First-principles data

crystal; space group; system; method; remark; maximum zone-center phonon frequency (no LO-TO splitting) [cm-1]; measured
KNbCl6; F-43m; +0.8% biaxial strain in the (001) plane; DFT-LDA; without LO-TO splitting; 379; -
BiYO₂Te; I4mm; -; PBE+D3(BJ); without LO-TO splitting; 463; -
TiGe; P6₃/mmc; -; r2SCAN meta-GGA; without LO-TO splitting; 310; -
GeSe; -; freestanding sheet; DFT-LDA; without LO-TO splitting; 248; -
SrHfO3; Imma; -1% uniaxial strain along [100]; DFT (PBEsol); without LO-TO splitting; 826; -
CoNiSi₄; P4/mmm; -3% (001) biaxial strain; GFN1-xTB (tight binding); without LO-TO splitting; 370; -
HfNbNO₃; P2₁; -; DFT (PBEsol); without LO-TO splitting; 777; -
Ru₂Ge₃; I4/mmm; -; MACE-MPA-0 (machine-learned potential); without LO-TO splitting; 219; -
Nb₄ZrN₅; R3̄m; -; PET-OMat-S (machine-learned potential); without LO-TO splitting; 509; -
WIrCoNi; Pmmm; -; SevenNet-l3i5 (machine-learned potential); without LO-TO splitting; 259; -
MnFe₂Ni₉; P4/mmm; -; MEAM (force field); without LO-TO splitting; 308; -
Pb₂SSe; R3̄m; +1% (112̄0) biaxial strain; DFT (PBE); without LO-TO splitting; 180; -
TaNbCN; Cm; -; MACE-MPA-0 (machine-learned potential); without LO-TO splitting; 688; -
CdZn₂Te₃; C222; -; PET-OMat-S (machine-learned potential); without LO-TO splitting; 176; -
GaAs; -; +1% (110) biaxial strain; PBE+D3; without LO-TO splitting; 258; unstrained GaAs (F-43m): highest zone-centre phonon 268.2 cm⁻¹ (far-infrared ellipsometry)
Zn3PAs; P-6m2; -; SevenNet-l3i5 (machine-learned potential); without LO-TO splitting; 321; -